Computed values

orthorhombic Y3Co4As4 (yttrium cobalt arsenide) (space group #71) / GGA-PBEsol / volume 16 Å³/atom
tetragonal Mg2HgZn2Te5 (magnesium mercury zinc telluride) (space group #119) / evGW0@r²SCAN / computed smallest direct gap 2.189 eV
orthorhombic ordered Ba0.25Sr0.75O2 (space group #25), [001]–[100] shear strain: +3.38% / HSE / computed smallest direct gap 4.581 eV / median energy of the optical transitions 11.47 eV
wurtzite-derived Mg2PN3, under uniaxial strain of +2.4% in the [010] direction / HSE / volume 11 Å³/atom; vs observed: unstrained Mg2PN3 (Cmc21): volume 10.87 Å³/atom (diffraction)
tetragonal Ta2WFe intermetallic (space group #123), ferromagnetic (001) planes stacked antiferromagnetically / DFT-LDA / net moment 0.0 μB/atom
monoclinic CoPt5 intermetallic (space group #12), at a pressure of 16 GPa / AM05 / density of states within about 0.2 eV of the Fermi level 1.317 states/eV per atom / spin polarisation near the Fermi level -20.57 % / largest spin moment on one atom 1.955 μB
trigonal Al4In2As3Sb3 (space group #156) / r²SCAN / energy of formation -0.3 eV/atom
Ag2ZnSiO4 (space group C2/m) / GAM / volume 12 Å³/atom; vs observed: Ag2ZnSiO4 (Pc): volume 12.98 Å³/atom (diffraction)